First-principles data

tetragonal B2 Fe5 Si1 in I4/mcm, no. 140 / DFT-PBEsol / net magnetic moment μ 1.0 μB per atom [measured: saturation moment per atom = 1.133 μB (tetragonal Cr5B3 type, ceramic, 5 K, SQUID magnetometry)]